First-principles data

a Sn$_{2}$ZnNi(10$\bar{1}$0) slab (space group P$\bar{3}$m1, no. 164) (t$_{film}$ = 3.6 Å) was studied in PET-OMat-S (machine-learned potential), where its surface formation energy equals 0.69 J/m^2.
Within LDA, Al$_{5}$BN$_{4}$P$_{2}$ (space group P3m1, no. 156) is found to have a lattice constant a of 3.165 Å and a c lattice constant of 16.25 Å.
Within GGA-PBEsol, NiLuP (space group F$\bar{4}$3m, no. 216) is found to have a ΔE$_{f}$ of -0.99 eV per atom.
Within MACE-MPA-0 (machine-learned potential), a KCO$_{2}$(0 1 0) slab (space group Pbam, no. 55) (t$_{film}$ = 11.1 Å) is found to have a surface formation energy of 1.18 J/m^2.
The neutral P vacancy in WP (space group P$\bar{6}$m2, no. 187) (36-atom cell, W-rich growth conditions) was studied in MACE-MPA-0 (machine-learned potential), where its E$_{f}$ equals 1.40 eV.
As measured, bulk PbTlI3 (Cmcm) has a band gap of 2.25 eV (single crystal). a PbTlI$_{3}$(1 1 0) slab (space group Cmcm, no. 63) (t$_{film}$ = 13.1 Å) was studied in HSE03, where its computed min. direct gap equals 2.884 eV.
Within HSE06@PBE, AlSr$_{3}$As$_{3}$ (space group Cmce, no. 64) is found to have a computed widest gap in the density of states around E$_{F}$ of 1.655 eV and a computed occupied-unoccupied gap of 1.655 eV.
a ZrSiSe(1 0 0) slab (space group P4/nmm, no. 129) (t$_{film}$ = 3.6 Å) was studied in SCAN, where its work function φ equals 4.74 eV.
Within MACE-MPA-0 (machine-learned potential), Mg2CdAs2 (space group P-4m2) is found to have a ΔE$_{f}$ of -0.37 eV per atom.
Within MEAM (force field), a Ni$_{2}$Pt(0 1 0) slab (space group P2$_{1}$/m, no. 11) (t$_{film}$ = 5.3 Å) is found to have a surface formation energy of 1.95 J/m^2.
MnTiCa$_{2}$O$_{6}$ (space group P4/mmm, no. 123) was studied in WC, where its magnetic moment equals 0.30 μ_B/atom.
a PtKCsCl$_{3}$Br$_{3}$(11$\bar{2}$0) slab (space group R3m, no. 160) (t$_{film}$ = 3.7 Å) was studied in GGA-PBE, where its surface formation energy equals 0.09 J/m^2.